Computed values

According to r2SCAN, orthorhombic Sn2Hf4N3 in No. 63 has a net magnetic moment μ of 0.0 Bohr magnetons per atom.
According to a learned potential, on slabs that it relaxed and DFT didn't, tetragonal Cu2AgAsSe4 in No. 121 has a Wulff-averaged surface energy from slabs optimized by a machine learning interatomic potential without DFT relaxation of 0.46 J/m2, a relative area of the predominant {hkl} family on the equilibrium crystal shape (ECS), from MLIP-optimized slabs without DFT reoptimization of 58 %, an equilibrium morphology flatness from MLFF-optimised slabs without DFT re-optimisation of 1.16, an equilibrium crystal shape (ECS) elongation from MLFF-relaxed slabs without DFT relaxation of 1 and a Wulff shape sphericity (MLIP-relaxed slabs, no DFT relaxation) of 0.93.
At the r2SCAN level, a tetragonal SnAcGe(110) slab in No. 109 shows an electron work function of 3.5 eV.
At the r2SCAN+U level, triclinic Mo3Cs7O13 in No. 2 shows a calculated E_g (direct) of 1.89 eV.
At the r2SCAN level, cubic Mg4Na3KH12 in No. 204 shows an elastic shear modulus of 31 GPa and a Young modulus of 74 GPa.
At the r2SCAN level, cubic TiCa6O8 in No. 225 shows a formation enthalpy of -3.3 eV/atom.
According to HSE06, monoclinic Hf3Ba2O8 in No. 12 has a calculated E_g (direct) of 5.77 eV.
According to r2SCAN, a trigonal Hf3Ge2B4(0001) slab in No. 164 has an electron work function of 5.0 eV.
According to PBEsol, the (11-21) surface of LaNiZn in P-62m (no spin) has a surface energy per unit area of 1.1 J/m2.
According to an optimally tuned hybrid (PBE-based), AcWN3 in P41 has a tuned short-range exact-exchange mixing parameter of 12.5 % and a spread of the WF selected for tuning of 2.31 Å².
At the r2SCAN level, orthorhombic PdNiY3 in No. 58 (remark: the magnetic order is undecided) shows a maximum local moment m_max of 0.05 Bohr magnetons, a μ_0M of 0.03 T, an absolute spin polarisation at the Fermi level of 13 % and an energy change from FM to the most stable non-FM ordering of 3 meV per magnetic atom.
At the r2SCAN level, a rhombohedral Mg8Si7PoF48(2-1-13) slab in No. 148 (remark: perhaps lowered by a distortion) shows a surface energy per unit area of 0.8 J/m2.
At the r2SCAN level, triclinic GaRbH3 in No. 2 shows a net magnetic moment μ of 0.0 Bohr magnetons per atom.
At the r2SCAN level, a neutral Ta vacancy in TaPd2 in I4/mmm (Ta-rich) shows a formation energy of 2.9 eV.
At the r2SCAN level, orthorhombic Sn2ZnCdN4 in No. 31 shows a formation enthalpy of 0.0 eV/atom.
According to r2SCAN, a neutral O vacancy in RhMo2O6 in P42/mnm has a net magnetic moment of the vacancy supercell relative to the pristine supercell of 1.92 Bohr magnetons.
According to r2SCAN+rVV10, trigonal Ga3ZnGe2As3Te in No. 164 has a net magnetic moment μ of 0.0 Bohr magnetons per atom.
According to r2SCAN with the RPA's correction, a neutral Pd vacancy in D022 TaPd3 in I4/mmm has a RPA-corrected palladium vacancy formation energy of 2.28 eV.
According to r2SCAN, orthorhombic ZnMg23Sb4As4N8 in No. 25 has a formation enthalpy of -0.8 eV/atom.
According to r2SCAN, monoclinic NbO2 in No. 14 has an elastic shear modulus of 96.7 GPa and a Young modulus of 254 GPa. As measured, NbO2 (tetragonal, I41/a) has a shear modulus of 97.19 GPa (296 K, Hill average from single-crystal constants, ultrasonic pulse).
According to r2SCAN, monoclinic Au7Ir3Zr5 in No. 8 has a compression modulus of 171 GPa.
According to HSE06, triclinic Sn2CdHgLi4S8 in No. 1 has a calculated band gap of 2.8 eV.
According to r2SCAN+U, scaled to measurement, tetragonal CaSiF6 in No. 132 has a photoluminescence (PL) emission energy of divalent manganese from r2SCAN with a Hubbard U correction of 2.50 eV.
According to r2SCAN+rVV10, orthorhombic Sn2CaO3 in No. 62 has an average volume per atom of 18 Å³/atom.
According to r2SCANh, tetragonal Al8Ag16B7PSe32 in No. 81 has a calculated fundamental gap including spin–orbit effects of 1.65 eV, a D_calc of 5.35 g/cm³ and an energy relative to competing phases of 65 meV per atom.
At the HSE06 level, Y2Bi12GeRuO24 in R-3 shows a calculated fundamental gap including spin–orbit effects of 1.88 eV.
According to r2SCAN+U, monoclinic VNi4Mg13O18 in No. 12 has an elastic shear modulus of 127 GPa and a Young modulus of 308 GPa.
At the r2SCAN level, a triclinic Ti4N5(001) slab in No. 2 shows a surface energy per unit area of 1.3 J/m2.
At the r2SCAN level, cubic IrY3S6 in No. 206 shows an average volume per atom of 23 Å³/atom.
At the r2SCAN+U level, pyrochlore Mn2Y2O7 shows an average volume per atom of 11 Å³/atom. As measured, it has a volume of 11.06 Å³/atom (298 K, diffraction).
At the r2SCAN+U+rVV10 level, Pb2Mn3O8 in C2/m shows an average volume per atom of 13 Å³/atom.
At the r2SCAN level, trigonal Al2GaAg2C in No. 164 shows a formation enthalpy of 0.0 eV/atom.